Calculated properties

Formula & Space group & System & Functional & Remark & Result & observed \\
\hline
orthorhombic hafnium zirconate & Cmmm & (100) facet, 13.7 Å film & r2SCAN meta-GGA & - & E$_{vac}$ − E$_{CBM}$ 3.55 eV & - \\
orthorhombic MoSe$_{4}$Ta & Pmmn & atomically thin sheet, 2 layers & r2SCAN+rVV10 & - & electron work function 5.65 eV & - \\
Heusler MnNi$_{2}$Sn & Fm$\bar{3}$m & (110) facet, 6.3 Å film & DFT (PBEsol) & - & mean NN distance 2.514 angstrom; distance between the top and bottom atomic planes of the slab 4.611 angstrom; minimum interatomic distance 2.453 angstrom & - \\
monoclinic In$_{4}$SSe$_{3}$ & Cm & - & PBE+D3(BJ) & - & lowest ω$_{opt}$(Γ) (< 0 if imaginary) 39.79 cm-1 & - \\
GaAlN2 & Cm & (010) surface, 7.9 Å film & DFT (PBE) & - & E$_{vac}$ − E$_{CBM}$ 3.61 eV & - \\
monoclinic S$_{3}$Sb$_{4}$Te$_{3}$ & C2/m & (010) facet, 4.1 Å film & PW91 & - & IP 4.96 eV & - \\
rhombohedral germanium monoselenide & R3m & atomically thin sheet, 2 layers & rev-vdW-DF2 & doubtful & E$_{vac}$ − E$_{CBM}$ 4.75 eV & GeSe (Pnma): electron affinity 4.27 eV (ionisation energy less the band gap) \\
indium(III) phosphide & - & thin (110)-oriented layer, about 10 Å thick, with B for the outermost In & DFT (PBE) & - & electron work function 5.53 eV & - \\